Simulation summary

monoclinic C10Cl4N4S4 in P2_1/c by rVV10 => frequency of the lowest Γ-point optical mode (negative values denote imaginary frequencies) 32.06 cm-1
monoclinic BiCa2HfO6 in C2/m by SevenNet-0 (machine-learned potential) => frequency of the lowest Γ-point optical mode (negative values denote imaginary frequencies) -61.10 cm-1
triclinic C46H26Br6N8O12 in P-1, pressure: 1.5 GPa by r2SCAN+D3(BJ) => frequency of the lowest Γ-point optical mode (negative values denote imaginary frequencies) 11.31 cm-1
monoclinic Co2NiSi3Ti3 in Cm by SevenNet-0 (machine-learned potential) => frequency of the lowest Γ-point optical mode (negative values denote imaginary frequencies) 93.43 cm-1
MgPdGa in I4mm by WC => frequency of the lowest Γ-point optical mode (negative values denote imaginary frequencies) 133.3 cm-1
AuNi4In in P-6m2 by SevenNet-l3i5 (machine-learned potential) => frequency of the lowest Γ-point optical mode (negative values denote imaginary frequencies) -62.96 cm-1
tetragonal CdF6MgTl2 in P4/mmm by PET-MAD-S 1.6 (machine-learned potential) => frequency of the lowest Γ-point optical mode (negative values denote imaginary frequencies) 31.99 cm-1
rutile titanium dioxide in P4_2/mnm by DFT (PBEsol) (remark: doubtful) => frequency of the lowest Γ-point optical mode (negative values denote imaginary frequencies) 83.69 cm-1
rhombohedral O12Sb6Te in R-3 by DFT (PBEsol) => frequency of the lowest Γ-point optical mode (negative values denote imaginary frequencies) 68.93 cm-1, mean high-frequency relative permittivity 5.269, zero-frequency electronic refractive index (directional average) 2.295, optical anisotropy Δn (n_e − n_o) 0.247
hexagonal Bi2La2NiPd in P-6m2 by hybrid DFT (HSE06) => frequency of the lowest Γ-point optical mode (negative values denote imaginary frequencies) -48.86 cm-1
Ba2Si3O8 in P21, +1.5% biaxial strain in the (001) plane by DFT (PBEsol) => frequency of the lowest Γ-point optical mode (negative values denote imaginary frequencies) 40.40 cm-1, mean high-frequency relative permittivity 2.849, zero-frequency electronic refractive index (directional average) 1.688; vs experiment: unstrained Ba2Si3O8 (P21/c): refractive index 1.625 (powder, at 589 nm, middle principal value, immersion)
BaHgSi in P63/mmc by DFT (PBEsol) => frequency of the lowest Γ-point optical mode (negative values denote imaginary frequencies) 50.89 cm-1
NiAgGe2 in P21/m by DFT (PBEsol) => frequency of the lowest Γ-point optical mode (negative values denote imaginary frequencies) 47.64 cm-1
tetragonal Pd3Si4Y2Zn in P-4m2 by PET-OMAD-S (machine-learned potential) => frequency of the lowest Γ-point optical mode (negative values denote imaginary frequencies) 73.13 cm-1
monoclinic Mg2GeO4 (magnesium orthogermanate) in C2/m by DFT (PBEsol) => frequency of the lowest Γ-point optical mode (negative values denote imaginary frequencies) 104.6 cm-1, mean high-frequency relative permittivity 3.608, onset of the high-absorption region (α ≥ 10/μm) 4.580 eV, reflectivity at 589 nm 10.82 %, refractive index n (λ = 589 nm) 1.980, extinction coefficient κ (λ = 589 nm) 0.000; vs experiment: Mg2GeO4 (spinel, Fd-3m): refractive index 1.768 (at 589 nm)
C4H10Br2CuN10 in P-1, at 2 GPa by rVV10 => frequency of the lowest Γ-point optical mode (negative values denote imaginary frequencies) 62.54 cm-1